We ran HSE06 hybrid DFT on La2CoRh2Ni [C2/m] and found that its electronic density of states near the Fermi level (within about 0.2 eV) is 0.534 states/eV per atom. When LaSc2Si3 [P4/mmm] is calculated with DFT (PBEsol), the electronic density of states near the Fermi level (within about 0.2 eV) is 0.822 states/eV per atom, the direction-averaged Drude plasma frequency is 3.205 eV, the unscreened plasma energy in the basal plane is 2.605 eV, the free-carrier plasma energy in the c direction is 4.152 eV, the ρ0λ averaged over transport directions is 14.85 10⁻¹⁶ Ω m² and the (ρλ)_ab is 21.50 10⁻¹⁶ Ω m². When Mg2Co3Ga [R-3m] (-1% biaxial strain in the (0001) plane) is calculated with DFT (PBEsol), the electronic density of states near the Fermi level (within about 0.2 eV) is 0.857 states/eV per atom, the spin polarization near the Fermi level is -49.08 %, the largest on-site spin moment is 1.295 μB, the energy relative to the unstrained structure is 2.162 meV/atom and the ⟨σ∥⟩ (tension positive) is -2.814 GPa. We ran rev-vdW-DF2 on orthorhombic Ag3Sn (+0.75% uniaxial strain along [010]) and found that its electronic density of states near the Fermi level (within about 0.2 eV) is 0.265 states/eV per atom. When CsF2 [I4/mmm] is calculated with r²SCAN+SOC, the electronic density of states near the Fermi level (within about 0.2 eV) is 0.557 states/eV per atom and the mean carrier speed at the Fermi energy is 4.179 10⁵ m/s. When L10 FePt [P4/mmm] (at 12 GPa) is calculated with HSE06 hybrid DFT, the electronic density of states near the Fermi level (within about 0.2 eV) is 0.395 states/eV per atom, the spin polarization near the Fermi level is -47.20 % and the largest on-site spin moment is 3.445 μB. Measurements on FePt (P4/mmm) find an ordered moment of 2.8 μB (for Fe, by neutron diffraction, on a bulk sample). When PtPdNi2Si2 [P4mm] (+0.8% uniaxial strain along [001]) is calculated with DFT (PBEsol), the electronic density of states near the Fermi level (within about 0.2 eV) is 0.164 states/eV per atom, the direction-averaged Drude plasma frequency is 3.564 eV, the unscreened plasma energy in the basal plane is 3.741 eV, the free-carrier plasma energy in the c direction is 3.180 eV, the ρ0λ averaged over transport directions is 27.48 10⁻¹⁶ Ω m² and the (ρλ)_ab is 24.67 10⁻¹⁶ Ω m². When VGeAs [I4mm] (on the lattice of NbGeAs) is calculated with r2SCAN meta-GGA, the electronic density of states near the Fermi level (within about 0.2 eV) is 0.604 states/eV per atom and the mean carrier speed at the Fermi energy is 3.054 10⁵ m/s. We ran r2SCAN meta-GGA on Ti2PtAl3 [R-3m] (remark: doubtful: a missing or small moment may come from starting with too little spin, or none) and found that its electronic density of states near the Fermi level (within about 0.2 eV) is 0.859 states/eV per atom. When ZrNi2Si2 [I4/mmm] (+2.4% biaxial strain in the (001) plane) is calculated with HSE06 hybrid DFT, the electronic density of states near the Fermi level (within about 0.2 eV) is 0.342 states/eV per atom, the energy relative to the unstrained structure is 9.792 meV/atom and the ⟨σ∥⟩ (tension positive) is 4.685 GPa. We ran HISS on YPd2Al3 [P6/mmm] (-1.5% biaxial strain in the (10-10) plane) and found that its electronic density of states near the Fermi level (within about 0.2 eV) is 0.348 states/eV per atom, its energy relative to the unstrained structure is 6.129 meV/atom and its ⟨σ∥⟩ (tension positive) is -4.019 GPa. We ran BLYP on Hf5Pt3 [P-4m2] and found that its electronic density of states near the Fermi level (within about 0.2 eV) is 0.721 states/eV per atom. When WO2 [C2/c] is calculated with r²SCAN+D3(BJ), the electronic density of states near the Fermi level (within about 0.2 eV) is 0.306 states/eV per atom. We ran SOGGA on TaWTi2C4 [P3m1] (on the lattice of TaWMo2C4) and found that its electronic density of states near the Fermi level (within about 0.2 eV) is 0.596 states/eV per atom. When Hf2Ga [I4/mcm] is calculated with OFR2, the electronic density of states near the Fermi level (within about 0.2 eV) is 0.912 states/eV per atom. We ran DFT-LDA on NbIrIn [P-62m] and found that its electronic density of states near the Fermi level (within about 0.2 eV) is 0.434 states/eV per atom.